Calculations on GaAlN2 (P3m1, no. 156) (+2% [11-20] uniaxial strain, lateral dimensions fixed) with LDA (VWN) yield a theoretical smallest direct gap of 2.722 eV.

With MACE-MPA-0 (machine-learned potential), we obtain for PdNiGe2 (P4mm, no. 99) a volume of 15 Å³ per atom.

With DFT (PBEsol), we obtain for NbP (I4_1md, no. 109) (biaxially strained by +0.75% in the (100) plane) a theoretical band gap of 0.0 eV. Experimentally, unstrained NbP (non-centrosymmetric tetragonal, I41md) has a band gap of 0 eV (metallic, no gap).

With r2SCAN+rVV10, we obtain for TaNb3As2Sb2 (Cm, no. 8) a volume of 19 Å³ per atom.

Calculations on TiHfCN (P4/mmm, no. 123) with r2SCAN meta-GGA yield a density of states within about 0.2 eV of the Fermi level of 0.276 states/eV per atom and a mean Fermi velocity of 7.105 10⁵ m/s.

Calculations on zinc-blende GaSb (F-43m) with RPBE+D3 yield a Vickers hardness (empirical estimate) of 4.464 GPa, a longitudinal speed of sound in a polycrystal of 4.022 km/s, a transverse speed of sound in a polycrystal of 2.344 km/s and an elastic Debye temperature of 250.4 K. In experiments on GaSb (F-43m), the Knoop hardness is 448 kgf/mm² (single crystal), the longitudinal speed of sound is 4.3 km/s, the transverse speed of sound is 2.52 km/s and the Debye temperature is 266 K.

Calculations on RuPdPtNi (Pmmm) with SevenNet-0 (machine-learned potential) yield a shear modulus (Hill average) of 69.89 GPa, a Young's modulus (Hill average) of 189.8 GPa, a Poisson's ratio (Hill average) of 0.358, a longitudinal speed of sound in a polycrystal of 4.810 km/s, a transverse speed of sound in a polycrystal of 2.261 km/s and an elastic Debye temperature of 314.3 K.

With DFT-LDA, we obtain for TiS2 (P6_3/mmc, no. 194) a volume of 18 Å³ per atom. In experiments on TiS2 (C2/m), the volume is 39.12 Å³/atom (diffraction).

Calculations on a sheet of TiPtSTe3 (+0.75% biaxial strain in its plane) with DFT (PBEsol) yield an energy relative to the unstrained cell of 0.746 meV/atom and a mean in-plane stress, positive in tension of 0.482 N/m.

Calculations on w-BN (P63mc) with GW (G0W0 from PBE) yield a theoretical band gap of 6.7 eV. In the lab, BN (phase not stated) shows a band gap of 6.4 eV (300 K, indirect).

Calculations on 27R-SiC (R3m) (-1% uniaxial strain along [1-100]) with DFT-LDA yield a mean electron mass of 0.39 electron masses. Measurements on unstrained SiC (phase not stated) find an electron mass of 0.6 m_e (mean value).

Calculations on Pt2PdNiSi4 (Pm, no. 6) with SevenNet-0 (machine-learned potential) yield a lowest optical phonon at the zone centre (negative if imaginary) of 60.10 cm⁻¹.

Calculations on rutile TiO2 (P42/mnm) (+1.5% biaxial strain in the (001) plane) with DFT (PBEsol) yield a strain normal to the (001) plane of -0.915 %.

With AM05, we obtain for BiFeO2S (P4mm, no. 99) (remark: not the ground state) a largest spin moment on one atom of 3.790 μB.

Calculations on Ge3Si (P6_3mc, no. 186) (biaxially strained by -0.8% in the (0001) plane) with MACE-MPA-0 (machine-learned potential) yield a volume of 22 Å³ per atom.

With DFT (PBE), we obtain for α-W an elastic constant C44 of 144.4 GPa, a Poisson's ratio (Hill average) of 0.290, a longitudinal speed of sound in a polycrystal of 5.153 km/s, a transverse speed of sound in a polycrystal of 2.802 km/s and an elastic Debye temperature of 368.4 K. Measurements on it find a C44 of 151.4 GPa (cubic, single crystal, 293 K), a Poisson's ratio of 0.28 (bcc), a longitudinal speed of sound of 5.22 km/s (ultrasonic), a transverse speed of sound of 2.89 km/s (ultrasonic) and a Debye temperature of 400 K (low-temperature value).

Calculations on zinc-blende ZnTe with HSE06@PBE yield a theoretical band gap of 2.2 eV. In experiments on it, the band gap is 2.26 eV (bulk).

With r2SCAN meta-GGA, we obtain for MgLu2Al (Fm-3m, no. 225) a volume of 23 Å³ per atom.

Calculations on K3ScCl6 (Fm-3m, no. 225) with SCAN (remark: doubtful) yield a hole mass (harmonic mean over directions) of 2.175 m_e.

With r2SCAN+D3(BJ), we obtain for beta-BiI (C2/m, no. 12) (uniaxial [100] strain of +1.5%) a mean electron mass of 0.21 electron masses. Measurements on BiI (C2/m) find an electron mass of 0.15 m_e (2.6e+18 carriers per cm³, in the basal plane, Shubnikov-de Haas cyclotron mass).

With HSE06 hybrid DFT, we obtain for Mo4SSeTe6 (P3m1, no. 156) a theoretical band gap of 0.5 eV.

Calculations on Sb2FeNiS2 (Pm, no. 6) with DFT (PBE) (remark: doubtful) yield a mean distance from the Sb site to its 8 nearest neighbours of 2.903 Å.

With r2SCAN meta-GGA, we obtain for B4Al2P5As (Pmm2, no. 25) an energy of formation of -0.3 eV per atom.

Calculations on Mn2AgAl (P4/mmm, no. 123) (AFM, alternating (100) planes) with DFT-LDA yield a net moment of 0.0 μB per atom.

Calculations on Y3Ga2AlN6 (Cm, no. 8) with SevenNet-l3i5+D3(BJ) (machine-learned potential) yield a bulk modulus of 133 GPa.

With rSCAN, we obtain for Li3MoF6 (Fm-3m, no. 225) (at 15 gigapascals) a net moment of 0.3 μB per atom.

With r2SCAN+rVV10, we obtain for PbMgS2 (P-6m2, no. 187) a volume of 30 Å³ per atom.

Calculations on CeOCl (Cmme, no. 67) with DFT (PBE) yield a net moment of 0.0 μB per atom.

With r2SCAN+rVV10, we obtain for CoSnF6 (Fm-3m, no. 225) a spin polarisation near the Fermi level of -100 % and a largest spin moment on one atom of 2.610 μB.

Calculations on SiGe3C4 (P-43m, no. 215) (biaxially strained by +1.5% in the (111) plane) with DFT (PBEsol) yield a lowest optical phonon at the zone centre (negative if imaginary) of 210.1 cm⁻¹, a mean electronic relative permittivity of 7.949 and a long-wavelength refractive index (mean over directions) of 2.819.

Calculations on GeSiN2O (P2_1, no. 4) (uniaxial [010] strain of +2%) with DFT (PBE) yield an energy relative to the unstrained cell of 3.956 meV/atom and a uniaxial stress, positive in tension of 5.130 GPa.

Calculations on Sb3Al3N2As4 (P3m1, no. 156) with revPBE+D3(BJ) yield a density of states within about 0.4 eV of the Fermi level of 0.298 states/eV per atom.